orthorhombic ferrous disulfide by PBE → calculated bandgap 0.78 eV
Al1 Ga1 In1 N3 (P3m1, trigonal), biaxial ε_∥ = +2.25%, (0001) plane by PBEsol → ε_zz (z normal to the (0001) plane) -1.344 %
Ga5AlSb6 (P3m1), at 6 GPa by r²SCAN+rVV10 (remark: doubtful) → electron effective mass 0.12 m0
wurtzite magnesium telluride (P6₃mc, hexagonal), biaxial ε_∥ = -1%, (0001) plane by revPBE → hole effective mass (harmonic mean over directions) 0.530 m0, strain energy per atom 0.565 meV per atom, average in-plane stress (tensile positive) -0.541 GPa
L12 Pd₃Fe (Pm3̄m, cubic) by r2SCAN → net magnetic moment μ 1.10 μB/atom [experimental value: saturation moment per atom 1.147 μB (experimental moment per unit cell)]
Ru7B3 (P63mc), +2% biaxial strain in the (10-10) plane by r2SCAN → N(E) within ~0.4 eV of E_F 0.860 states/eV per atom, strain energy per atom 13.48 meV per atom, average in-plane stress (tensile positive) 9.163 GPa
O6 Pb2 Sn1 Ti1 (P4mm, tetragonal) by HSE06 → calculated minimum vertical band gap 3.501 eV
Ba1 Ca1 O6 Ti2 (I4̄2m, tetragonal) by MACE-MPA-0 (machine-learned potential) → frequency of the lowest Γ-point optical mode (negative values denote imaginary frequencies) -147.8 cm-1
ferroelectric sodium nitrite, +1.6% uniaxial deformation along [010] by PBEsol → lattice constant a 3.540 Å, length of lattice vector b 5.507 Å, unit-cell parameter c 5.517 Å, theoretical density 2.131 g/cm³, average nearest-neighbor distance 1.570 Å, shortest N nearest-neighbour distance 1.263 Å [experimental value: NaNO2 (Imm2): a = 3.642, b = 5.375, c = 5.653 Å (diffraction, on the paper's own axes); unstrained NaNO2 (Imm2): density 2.168 g/cm³ (given as specific gravity)]
Cd1 O2 Sn1 (P4mm, tetragonal) by PBE+D3(BJ) → volume per atom 17.0 A^3/atom
C1 N2 Nb1 Ta2 (Pm, monoclinic) by PET-OMat-S (machine-learned potential) → volume per atom 11.8 A^3/atom
Ca2 O6 Ru1 Ti1 (P4/mmm, tetragonal) by rVV10 → volume per atom 11.9 A^3/atom
Pt2 Se6 Sn1, 2D sheet, in-plane ε_xx = ε_yy = +0.5% by PBEsol → strain energy per atom 0.514 meV per atom, mean in-plane stress (σ_xx + σ_yy)/2 (negative in compression) 0.438 N/m
Ge3 Si4 Sn1 (Pm, monoclinic), +2% (001) biaxial strain, out-of-plane dimension fixed by PBEsol → average nearest-neighbor distance 2.422 Å, shortest Sn nearest-neighbour distance 2.556 Å, largest Sn–ligand distance in the first coordination shell 2.661 Å
Al1 In1 N2 (R3̄m, rhombohedral) by LDA (remark: without LO-TO splitting) → highest Γ-point phonon frequency 618 cm-1
spinel magnesium chromite, under an applied pressure of 5 GPa by PBE → shear modulus (VRH average) 72.05 GPa, Hill Young's modulus E_H 192.5 GPa, C11 257.4 GPa, C12 164.1 GPa, C44 96.41 GPa, highest spin moment of any atom 2.841 Bohr magnetons [experimental value: MgCr2O4 (spinel, Fd-3m) at ambient pressure: ordered moment 2.2 μB (for Cr)]
Mo (molybdenum) by PBEsol → N(E) within ~0.2 eV of E_F 0.622 states/eV per atom, ⟨v_F⟩ 8.048 10⁵ m/s, T_m 2776 K [experimental value: melting point 2620 °C (cubic)]
SnO2, sheet by r2SCAN → frequency of the lowest Γ-point optical mode (negative values denote imaginary frequencies) 412.9 cm-1
Ag2 Cu4 Ga1 Sn1 (Amm2, orthorhombic), +2% (010) biaxial strain, out-of-plane dimension fixed by r2SCAN → average nearest-neighbor distance 2.623 Å, shortest Ag nearest-neighbour distance 2.618 Å, largest Ag–ligand distance in the first coordination shell 3.137 Å
MoSe₂ (molybdenum(IV) selenide), 2D sheet by HSE06 → EA 3.76 eV
CrF₂ (chromous fluoride) (P2₁/c, monoclinic), +2.25% strain along the [100] axis, no transverse cell relaxation by PBEsol → calculated bandgap 0.80 eV
Pd1 Si2 Zr1 (Pmc2₁, orthorhombic) by PET-MAD-S 1.6 (machine-learned potential) → shear modulus (VRH average) 52.09 GPa, Hill Young's modulus E_H 137.9 GPa, Poisson's ratio (Hill) 0.324, longitudinal sound velocity v_l (polycrystalline) 5.575 km/s, transverse acoustic velocity v_T in polycrystalline form 2.848 km/s, Debye characteristic temperature from elastic data 373.8 K
P1 Pb1 Se3, 2D sheet by BLYP → average in-plane Young's modulus of the sheet 17.24 N/m
C2 Si1 W1 (P6₃mc, hexagonal), biaxial ε_∥ = -2.4%, (101̄0) plane by PBE → volume per atom 11.4 A^3/atom